Within DFT (PBEsol), Ca2ZrTiO6 (Amm2) is found to have a volume of 13.0 Å³ per atom.
C1 Ca4 I4 (I4/mmm) (under 1.5 GPa) was studied in SevenNet-0 (machine-learned potential), where its volume equals 28.5 Å³ per atom.
Within PET-OMat-S (machine-learned potential), manganese disulphide (Pnma) (ε_biax = +0.8% in the (001) plane) (remark: doubtful: it relaxed to a cell whose proportions differ from the given one's by over 8%) is found to have a volume of 17.5 Å³ per atom. In experiments on unstrained MnS2 (Pa-3), the volume is 18.76 Å³/atom (diffraction).
Within DFT (PBEsol), intermetallic TaGa₃ (I4/mmm) is found to have a volume of 15.4 Å³ per atom. Experiment gives TaGa3 (I4/mmm) a volume of 16.05 Å³/atom (diffraction).
C2Si3 (Cm) was studied in Tersoff (force field), where its volume equals 12.0 Å³ per atom.
intermetallic LiCaSn₂ (F-43m) was studied in MACE-MPA-0 (machine-learned potential), where its volume equals 27.0 Å³ per atom.
the tungsten rhenium oxide WReO₆ (P4/mmm) (ε_biax = -0.75% in the (001) plane) was studied in SevenNet-0 (machine-learned potential), where its volume equals 13.8 Å³ per atom.
Li3CuNi3O8 (R-3m) was studied in DFT (PBE), where its volume equals 9.2 Å³ per atom.